When AlGaO3 (alloy, R-3c) is measured, the band gap is 6.45 eV (film, XPS energy-loss onset). PW91 gives the rhombohedral AlGaO₃ (0001) surface (R3̄) (film 17.7 angstroms in thickness) a calculated direct gap E_g,dir of 3.841 eV.
Experimentally, bulk NaNO2 (Imm2) has an optical gap of 3.22 eV (77 K, optical absorption onset). DFT-PBEsol gives the ferroelectric sodium nitrite (100) surface (film 5.3 angstroms in thickness) a calculated VBM–CBM gap of 2.19 eV.
PBEsol+D3(BJ) gives the hexagonal CuAu (112̄0) surface (P6̄m2) (film 7.1 angstroms in thickness) a density of electronic states g(E) within roughly 0.2 eV on either side of the Fermi level of 0.287 states/eV per atom.
DFT-PBE gives trigonal ZnHgSe₂ (P3m1) (remark: doubtful: it includes the strain energy of another functional's geometry) a formation energy of -0.42 eV per atom.